Simulation summary

orthorhombic Zr3PbO (Cmcm)
functional: DFT (r2SCAN)
bulk modulus B: 136 GPa

orthorhombic PdGe
functional: DFT-PBEsol
bulk modulus B: 145 GPa

CuV2(PO4)3 (C2)
functional: r²SCAN+U
bulk modulus B: 114 GPa

triclinic NaAl6Sb7Te8Cl24 (P1)
functional: r²SCAN+rVV10
bulk modulus B: 15 GPa

tetragonal SrN2 (I4/mmm)
functional: DFT (LDA)
bulk modulus B: 90 GPa
experiment: bulk modulus 78 GPa (298 K, synchrotron powder XRD in a diamond-anvil cell)

orthorhombic Nd4Pd3Ga (Pmm2)
functional: DFT (r2SCAN)
bulk modulus B: 73 GPa

KPrTe2 (R-3m)
functional: DFT (r2SCAN)
bulk modulus B: 28 GPa

rutile GeO2 (P42/mnm)
functional: DFT (r2SCAN)
bulk modulus B: 252 GPa
experiment: bulk modulus 258 GPa (rutile, K' fixed at 7)

tetragonal TaFePt6 (P4/mmm)
functional: DFT (r2SCAN)
bulk modulus B: 256 GPa

hexagonal AlSb (P63/mmc)
functional: r²SCAN+rVV10
bulk modulus B: 69 GPa
experiment: AlSb (F-43m): bulk modulus 59 GPa (polycrystal, 298 K)

Ta6W3Re (P21/m)
functional: DFT (r2SCAN)
bulk modulus B: 253 GPa

FeNi6Ge (Fm-3m)
functional: DFT (r2SCAN)
bulk modulus B: 210 GPa

tetragonal NdCoSi (P4/nmm)
functional: DFT (r2SCAN)
bulk modulus B: 68 GPa

NiCoS4 (P21/c)
functional: DFT (r2SCAN)
bulk modulus B: 104 GPa

orthorhombic Rb2CdO2 (Pbcn)
functional: DFT (r2SCAN)
bulk modulus B: 43 GPa

cubic Li2RhGa (F-43m)
functional: DFT (r2SCAN)
bulk modulus B: 90 GPa